Simulation summary

HSEsol run on Ag3Cu2 (Fmmm) finished: calculated electronic band gap = 0.00 eV
WC run on TiTa3Nb2C3 (P3m1) finished: density of electronic states g(E) within roughly 0.2 eV on either side of the Fermi level = 0.537 states/eV per atom
r²SCAN+rVV10 run on Ba1 Ca1 In1 Zn1 (F-43m) finished: cell volume per atom = 31.2 Å³/atom
optB88-vdW run on Hf4 S6 Se4 V1 (P3m1) (remark: doubtful: it includes the strain energy of another functional's geometry) finished: formation energy = -1.46 eV per atom
GGA-PBEsol run on θ-Al2O3 (C2/m), +2.4% uniaxial strain along [100] finished: cell volume per atom = 9.5 Å³/atom [experiment: unstrained Al2O3 (C2/m): volume 9.37 Å³/atom (diffraction)]
B3PW91 run on O5 Sc2 Se1 Sr3 (P4/mmm) finished: calculated electronic band gap = 4.62 eV
PBE0 run on Br1 Cl5 Cs2 Si1 (I4mm) finished: calculated minimum direct energy gap = 4.856 eV
PET-OMAD-S (machine-learned potential) run on Au3 Bi2 Cs1 K2 (R-3m) finished: highest Γ-point phonon frequency of the simulation cell = 163.2 cm-1